First-principles data

PBEsol gives a BaGd2PdO5(101) slab in No. 127 (4.4 Å film) an average nearest-neighbor distance of 2.129 angstrom, a slab thickness between the outermost nuclei of 3.338 angstrom and a shortest interatomic distance d_min of 1.945 angstrom.
r2SCAN gives LiAlTe2 in I-42d a lattice constant a of 6.390 angstrom and a lattice constant c of 11.83 angstrom. When it is measured, a = 6.351, c = 11.691 Å.